* tetragonal LaCu₂P₂ (lanthanum copper phosphide) (No. 139): DFT-LDA computed E_g 0.00 eV
* tetragonal Al-Zr-Sn compound AlZr₂Sn (No. 139): r2SCAN+SOC atomic volume 20.6 Å3/atom
* triclinic lithium calcium borate (LiCaBO₃) (No. 2): M06-2X computed E_g 8.98 eV
* trigonal Sr-Ca-Pd-Ga compound SrCaPd₂Ga₂ (No. 164): HSE06 hybrid DFT computed E_g 0.00 eV
* monoclinic BaBi₂O₄ (barium bismuth oxide) (No. 12), +1.2% biaxial strain in the (100) plane: rVV10 strain energy 1.227 meV per atom, average in-plane stress (tensile positive) 0.823 GPa
* AlNbO4 (F-43m): DFT (PBEsol) polycrystalline shear modulus in the Voigt-Reuss-Hill approximation 20.38 GPa, VRH-averaged elastic modulus E 57.12 GPa, elastic tensor component C11 113.6 GPa, elastic tensor component C12 87.54 GPa, elastic tensor component C44 27.54 GPa
* rhombohedral CaAl₂As₂ (calcium aluminum arsenide) (No. 166): PET-OMAD-S (machine-learned potential) lowest q = 0 optical phonon frequency ν_opt (minus sign if imaginary) 91.09 cm⁻¹, directionally averaged lattice thermal conductivity κ_L at room temperature 10.38 W/(m·K), κ_ph(300 K) perpendicular to the c axis 11.01 W/(m·K), c-axis lattice thermal conductivity at room temperature 9.098 W/(m·K), κ_l,avg (300 K, no isotope scattering) 10.41 W/(m·K)
* tetragonal hafnium silicate (HfSiO₄) (No. 141), -2% uniaxial strain along [110]: r2SCAN meta-GGA lowest q = 0 optical phonon frequency ν_opt (minus sign if imaginary) 138.9 cm⁻¹, directionally averaged lattice thermal conductivity κ_L at room temperature 20.53 W/(m·K), κ_ph(300 K) perpendicular to the c axis 20.09 W/(m·K), c-axis lattice thermal conductivity at room temperature 21.40 W/(m·K), κ_l,avg (300 K, no isotope scattering) 20.66 W/(m·K); vs experiment: unstrained HfSiO4 (I41/amd): thermal conductivity = 11 W/(m K) (polycrystal, 295 K)